Computed values

We ran r2SCAN meta-GGA on Co4H (P-3m1, #164) and found that its formation enthalpy is 0.05 eV per atom.
When cobalt rhodite (Fd-3m, #227) is calculated with r2SCAN meta-GGA, the formation enthalpy is -1.01 eV per atom.
We ran r²SCAN+rVV10 on ditantalum silicide (Pnma, #62) and found that its formation enthalpy is -0.59 eV per atom. Experimentally, Ta2Si (I4/mcm) has a formation enthalpy of -30 kcal/mol, or -0.434 eV/atom (298 K).
We ran r²SCAN+U on Fe4OF6 (C2/c, #15) and found that its formation enthalpy is -2.30 eV per atom.
We ran optB86b-vdW on Zr2PTe2 (R-3m, #166) and found that its formation enthalpy is -1.16 eV per atom.
When Cd2ZnS3 (Imm2, #44) is calculated with r²SCAN+rVV10, the formation enthalpy is -0.84 eV per atom.
We ran r2SCAN meta-GGA on HoFe3Ge2 (P63/mmc, #194) and found that its formation enthalpy is -0.38 eV per atom.
When MgSc2O4 (Pnma, #62) is calculated with r2SCAN meta-GGA, the formation enthalpy is -3.44 eV per atom.
We ran r2SCAN meta-GGA on CdZn4O5 (Cmc21, #36) and found that its formation enthalpy is -1.54 eV per atom.
When BaLa2ZnS5 (I4/mcm, #140) is calculated with HSE06 hybrid DFT, the formation enthalpy is -2.10 eV per atom.
We ran r²SCAN+rVV10 on MgHgS2 (P-4m2, #115) and found that its formation enthalpy is -0.92 eV per atom.
When BiScTe3 (R3m, #160) is calculated with r²SCAN+rVV10, the formation enthalpy is -0.83 eV per atom.
We ran HSE06 hybrid DFT on CuHgSe2 (I-42d, #122) and found that its formation enthalpy is -0.17 eV per atom.
When RbCu3Se2 (P-3m1) is calculated with HSE06 hybrid DFT, the formation enthalpy is -0.60 eV per atom.
We ran HSEsol on lithium metagermanate (Cmc21, #36) and found that its formation enthalpy is -2.09 eV per atom.
We ran rev-vdW-DF2 on PtSbTe (P3m1, #156) and found that its formation enthalpy is -0.36 eV per atom.
We ran r2SCAN meta-GGA on Y2ZnS4 (Pnma, #62) and found that its formation enthalpy is -1.98 eV per atom.
When Pr2W2C3 (C2/m, #12) is calculated with r2SCAN meta-GGA, the formation enthalpy is -0.24 eV per atom.
When ThSbTe (P4/nmm) is calculated with r²SCAN+rVV10, the formation enthalpy is -1.23 eV per atom.
We ran r2SCAN meta-GGA on Fe6Ni5Rh (Cmmm) and found that its formation enthalpy is -0.10 eV per atom.
We ran r2SCAN meta-GGA on Tc2MnGe (Fm-3m, #225) and found that its formation enthalpy is -0.21 eV per atom.
When Pd2In (Pnma, #62) is calculated with r2SCAN meta-GGA, the formation enthalpy is -0.57 eV per atom. Experimentally, it has a formation enthalpy of -181.2 kJ/mol, or -0.6261 eV/atom (powder, 320 K, liquid-tin solution calorimetry).
When bcc zirconium is calculated with r2SCAN meta-GGA, the formation enthalpy is 0.13 eV per atom.
We ran r²SCAN+rVV10 on cubic zinc sulphide and found that its formation enthalpy is -0.98 eV per atom. Experiment gives it a formation enthalpy of -203 kJ/mol, or -1.05 eV/atom (β).
When YScSe3 (Pnma, #62) is calculated with r²SCAN+rVV10, the formation enthalpy is -2.08 eV per atom.
When HfMnSi (Pnma, #62) is calculated with r2SCAN meta-GGA, the formation enthalpy is -0.73 eV per atom.
We ran r2SCAN meta-GGA on Ca3AgZn (P21/m) and found that its formation enthalpy is -0.23 eV per atom.
We ran r2SCAN meta-GGA on Ba6PtAg (P-31c, #163) and found that its formation enthalpy is -0.34 eV per atom.
We ran r2SCAN meta-GGA on AuScO2 (R-3m, #166) and found that its formation enthalpy is -2.43 eV per atom.
When Hf3AlN (Cmcm, #63) is calculated with r²SCAN+rVV10, the formation enthalpy is -1.08 eV per atom.
When SrTi4O9 (P4/n, #85) is calculated with HSE06 hybrid DFT, the formation enthalpy is -3.13 eV per atom.
When Ti4GeN3 (P63/mmc, #194) is calculated with r2SCAN meta-GGA, the formation enthalpy is -1.62 eV per atom.